Calculated properties

Ni₄Sn₃Sb (C2/m, No. 12) | optPBE-vdW (remark: doubtful: it includes the strain energy of another functional's geometry) | enthalpy of formation: -0.2 eV atom⁻¹
SnSbO₄ (I4̄m2, No. 119) | LAK | density of electronic states g(E) within roughly 0.2 eV on either side of the Fermi level: 0.179 states/eV per atom
InBi (P2/m, No. 10), ordering with P2/m symmetry, 42% of pairs unlike | r²SCAN | mean atomic volume: 30 A^3/atom; vs lab value: InBi (P4/nmm): volume 29.88 Å³/atom (diffraction)
Cd₂SeTe (P4/nmm, No. 129), +3% [100] uniaxial strain | WC | density of electronic states g(E) within roughly 0.2 eV on either side of the Fermi level: 0.376 states/eV per atom
LaMnIn5 (P4/mmm), +1% biaxial strain in the (100) plane | PET-OMat-S (machine-learned potential) | mean atomic volume: 26 A^3/atom
L10 NiFe | r²SCAN (remark: not the ground state) | net magnetization: 0.0 μB/atom; vs lab value: Fe0.5Ni0.5 (alloy, Fm-3m): saturation moment per atom 1.56 μB (single crystal, 300 K, disordered, volume magnetization)
Ba₄BiO₆ (R3̄c, No. 167) | r²SCAN | enthalpy of formation: -2.4 eV atom⁻¹
C₃H₆N₈ (P1̄, No. 2), under 1 GPa | LDA (remark: doubtful) | CBM effective mass: 4.28 m_0
HgCd₄S₃Se₂ (Imm2, No. 44), in the unit cell of HgZn₄S₃Se₂ | PBEsol | CBM effective mass: 0.08 m_0
C₁₂H₉NOS₂ (P2₁/c, No. 14), under 1 GPa | HSE06+D3(BJ) | min. optical phonon freq. at Γ (imag. as negative): 18.82 cm-1
Pd4Au5 (I4/mmm) | EAM (force field) | mean atomic volume: 16 A^3/atom
Zr₄O₂SbS (P6̄m2, No. 187), shear strain of +0.75% between the [0001] and [11̄00] directions | HSE06 | density of electronic states g(E) within roughly 0.2 eV on either side of the Fermi level: 0.369 states/eV per atom | E_strained − E_unstrained: 0.220 meV per atom | σ_shear: 0.591 GPa
CoPd (Pmma, No. 51), (001)-plane biaxial strain: -1.5% | rMS-RPBEl | net magnetization: 1.2 μB/atom; vs lab value: unstrained CoPd (phase not stated): saturation moment per atom 1.16 μB
InGaAs₂ (P3m1, No. 156), (101̄0)-plane biaxial strain: +2.4% | PET-MAD-S 1.6 (machine-learned potential) | E_strained − E_unstrained: 11.20 meV per atom | mean in-plane stress (negative in compression): 2.792 GPa
Fe3Co3Ni (I4mm), -2.4% biaxial strain in the (110) plane | r²SCAN | strain along the (110) plane normal: 4.053 %
LaZn₂GeSb (P4/nmm, No. 129) | PET-OMat-S (machine-learned potential) | mean atomic volume: 23 A^3/atom
β-InSe, +1% [0001] uniaxial strain | r²SCAN+D3(BJ) | mean atomic volume: 30 A^3/atom
Co₂PdSiO₄ (Fmm2, No. 42), (001)-plane biaxial strain: -3% | PBEsol | largest local magnetic moment (spin contribution): 2.256 μ_B | E_strained − E_unstrained: 9.041 meV per atom | mean in-plane stress (negative in compression): -4.295 GPa
AlTe (Fm-3m) | N12-SX | mean atomic volume: 24 A^3/atom
Co3Pt5 (Cmmm), spins ferromagnetic | SOGGA11 | density of electronic states g(E) within roughly 0.4 eV on either side of the Fermi level: 1.313 states/eV per atom | spin polarisation of the electronic states near the Fermi level: -49.59 % | largest local magnetic moment (spin contribution): 1.977 μ_B
Mn₅Pd (P3̄m1, No. 164) | r²SCAN (remark: doubtful) | enthalpy of formation: 0.6 eV atom⁻¹
Pt₂Sn₃ (P2₁/m, No. 11), (010)-plane biaxial strain: +1.5% | PBEsol (remark: doubtful) | E_strained − E_unstrained: 3.733 meV per atom
MoTlOF₂ (Imma, No. 74), C2/m ordering | LDA (VWN) (remark: doubtful: it includes the strain energy of another functional's geometry) | ΔE relative to the P4/mmm configuration: -59.31 meV per atom
Ir3PtPd (R3m), at 2.5 GPa | PBEsol | a: 2.723 Å | length of lattice vector c: 33.22 Å | crystallographic density Dx: 20.50 g cm⁻³ | mean nearest-neighbor separation: 2.695 Å | average distance from the Pd site to its 12 nearest neighbors: 2.723 Å